Mn5Co6Ga (#164), (10-12) face by r²SCAN → surface formation energy 2.21 J/m^2
tetragonal strontium tungstate by HSE06 with spin-orbit coupling where it matters, averaged at 300 K, over all directions → avg. mh* at the HSE06 level 3.69 m_0
spiroffite-type Co2Te3O8 by r2SCAN+U+rVV10 → magnetic moment per atom 0.00 μB/atom
La2Pt4ZnSi3 (P-4m2), (101) surface by r²SCAN → surface formation energy 1.34 J/m^2
In2(CN2)3 (#167) by HSE → calculated band gap Eg 3.39 eV
AgCuZnSnTe4 (#82), temperature: 300 by HSE → phonon thermal conductivity in the direction of highest conductivity at 300 K from HSE06 Boltzmann transport calculations 3.68 W/m·K, orientation-averaged phonon thermal conductivity at 300 K excluding phonon-isotope scattering (BTE with the HSE06 hybrid functional) 3.44 W/m·K, four-phonon scattering fraction for heat-carrying phonons at 300 K (BTE, HSE06) 19.0 %, cutoff MFP giving half of the total lattice thermal conductivity at 300 K by the BTE with the HSE06 hybrid functional 113.0 nm, κL along a at 300 K (HSE06, BTE) 3.68 W/m·K, b-axis lattice thermal conductivity at 300 K (HSE06, phonon BTE) 3.68 W/m·K
Ba3MnSb2O9 (#15) by r2SCAN+U → noncollinear stabilization energy relative to the most stable collinear configuration 1.5 meV per magnetic atom, energy gain of noncollinear order at fixed geometry 1.4 meV per magnetic atom, E(lowest coplanar or collinear) − E(noncoplanar) 0.0 meV per magnetic atom, stabilisation energy of the lowest-energy order found (collinear or non-collinear) with respect to the candidate's own magnetic order 1.5 meV per magnetic atom, spin-spin angle θij of the nearest noncollinear pair 120 °, net magnetisation per magnetic atom with non-collinear spins allowed 0.00 μB
FeGa (#123), (211) face by r²SCAN → workfunction 4.49 eV
MnPd4 (#87), double counting: fixed, bands: pbesol, kelvin: 600 by PBEsol+DMFT at 600 K with a fixed double counting (remark: with mostly assumed scattering) → paramagnetic-state power factor at 600 K from dynamical mean-field theory 66.5 μW/(cm K²), κel (DMFT, PM phase, T = 600 K) 32.3 W/m·K
Al2GeTe (#122) by Boltzmann equation in the hybrid HSE06 → relative coherence contribution to the lattice thermal conductivity at 300 K (BTE, HSE06) 0.63 %, κL,max/κL,min at 300 K (HSE06, BTE) 1.08, lowest principal lattice thermal conductivity κ_lat at T = 300 K with the HSE06 hybrid functional 21.37 W/m·K, average phonon broadening relative to mode frequency at 300 K from the BTE with the HSE06 hybrid functional 0.74 %, orientationally averaged κph at T = 300 K from the BTE with HSE06 force constants 22.47 W/m·K
SrCd2Sb2 (#164) by r2SCAN+rVV10 → magnetic moment per atom 0.00 μB/atom
Ba3Sb2P (#189), temperature: 600, carriers: electrons, doping: 19 by r²SCAN → second-best-axis μn at 600 K computed with AMSET 3 cm² V⁻¹ s⁻¹, relative contribution of polar optical phonons to electron scattering in the pure crystal at 600 K 89 %, polar optical phonon scattering rate of electrons in the pure crystal at 600 K 151.4 per ps, AMSET-calculated mobility at 600 K for an electron concentration of 10¹⁹ cm⁻³ 33 cm² V⁻¹ s⁻¹, σ (AMSET, ne = 10¹⁹ cm⁻³, T = 600 K) 53 S/cm, AMSET power factor at 600 K and optimal electron doping along the most favourable axis 51.8 μW/(cm K²)
GeSiS4 (I-4) by ensemble Monte Carlo (on r2SCAN's valleys corrected by HSE06) → relative decrease in electron velocity between the peak-velocity field and twice that field 13 %, electron peak velocity v_peak 0.88 10⁷ cm/s, E-field to attain 90% of max. electron velocity 240 kV/cm, electron mobility parallel to the electric field (Monte Carlo) 72 cm² V⁻¹ s⁻¹, average energy per electron in an electric field of 100 kV/cm 0.054 eV, average electron velocity over the first 50 nm at 100 kV/cm 0.499 10⁷ cm/s
LaPdSn (#189) by r²SCAN → smallest principal plasma frequency 1.71 eV, max. eigenvalue of the ωp tensor 2.75 eV, ωp (E ∥ a) 1.71 eV, plasma frequency ωp along b 1.71 eV, c-axis plasma energy ħω_p 2.75 eV, rms Fermi velocity 4.11 10⁵ m/s
monoclinic iron(III) phosphate (#14) by r2SCAN+U, with HSE06's ε∞ → εs 7.7
lithium cuprate (#71) by r²SCAN → formation enthalpy -1.55 eV/atom; vs measured: formation enthalpy = -778.2 kJ/mol (powder, 298 K, oxide melt drop solution calorimetry)
metallic rhodium (#225) by r2SCAN+rVV10 → bulk modulus B 295 GPa; vs measured: bulk modulus = 274.68 GPa
Pb3TiO5 (Pmmn) by HSE → calculated band gap Eg 3.35 eV
Heusler ScNi2Sn (#225) by r2SCAN+rVV10 → bulk modulus B 147 GPa
LiMn3O6 (#12) by r²SCAN → ρ_calc 4.18 g/cc, energy above the convex hull of competing phases 52 meV atom⁻¹, cohesive energy 4.90 eV/atom
trigonal Cr5S6, (2-1-12) face by r²SCAN → workfunction 4.74 eV
sulvanite-type copper tantalum selenide (#215) by Boltzmann equation in r2SCAN → fraction of the phonon thermal conductivity carried by interband tunneling at 300 K (r2SCAN BTE) 1.65 %, ratio of largest to smallest principal lattice thermal conductivity at 300 K from the phonon Boltzmann equation at the r²SCAN level 1.00, κ_lat along the lowest-conductivity axis (T = 300 K, BTE, r²SCAN) 5.66 W/m·K, r2SCAN BTE mode-averaged phonon linewidth normalized by frequency at 300 K 1.93 %, average lattice thermal conductivity at 300 K (r2SCAN) 5.66 W/m·K
K4GeSe4 (Pnma) by r2SCAN+rVV10 → formation enthalpy -1.18 eV/atom
zircon-type dysprosium vanadate, (310) face by r2SCAN+rVV10 → surface formation energy 1.00 J/m^2
nevskite (bismuth monoselenide) by Meep, on r2SCAN+rVV10 → 193 nm extinction ratio as a wire-grid polarizer 4.5 dB, wire-grid polarizer transmittance at 193 nm 18 %
Cu3In3O8 (#2) by r2SCAN+rVV10 → calculated minimum vertical gap between the valence and conduction bands 0.58 eV
AgCuZnSiSe4 (I-4) by r²SCAN → maximum directional lattice thermal conductivity at 300 K from the Boltzmann transport equation with r2SCAN 1.64 W/m·K
CsTbZnSe3 (Cmcm), temperature: 300, mass of: Zn, mass: 9.0 by Boltzmann equation in PET-OMat, on a structure that the potential relaxed and DFT didn't, with Zn's mass set to 9 → κC/(κP + κC) at T = 300 K (MLIP-based phonon BTE, mass substitution on one element) 6.64 %, relative contribution of four-phonon processes to the scattering of heat-carrying modes at 300 K, from the Boltzmann transport equation with a machine-learned potential and one element's atomic mass modified 17.1 %, phonon mean free path at 50% cumulative lattice thermal conductivity at 300 K (BTE, machine-learning potential, one element's mass changed) 7.8 nm, a-axis phonon thermal conductivity κph at T = 300 K (Boltzmann transport, machine-learned force field, one element's mass artificially changed) 1.67 W/m·K, κph,b (300 K, BTE with an ML potential, modified mass for one atomic species) 0.38 W/m·K, c-axis κL at 300 K (MLIP, phonon BTE, one element's mass modified) 0.97 W/m·K
L21 Ni2ZrAl by r²SCAN → rms Fermi velocity 3.80 10⁵ m/s, ωp (E ∥ a) 4.57 eV, plasma frequency ωp along b 4.57 eV, c-axis plasma energy ħω_p 4.57 eV
As2SO6 (P21212) by r2SCAN+rVV10 → formation enthalpy -1.33 eV/atom; vs measured: As2SO6 (phase not stated): formation enthalpy = -1194.3 kJ/mol (298.15 K)
Cu2ZnSiTe2S2 (#5), (100) face by r²SCAN → surface formation energy 0.36 J/m^2
rock-salt scandium phosphide by anisotropic Eliashberg theory in r2SCAN → anisotropic Eliashberg Tc with the r2SCAN functional (incl. SOC correction, if any) 0.0 K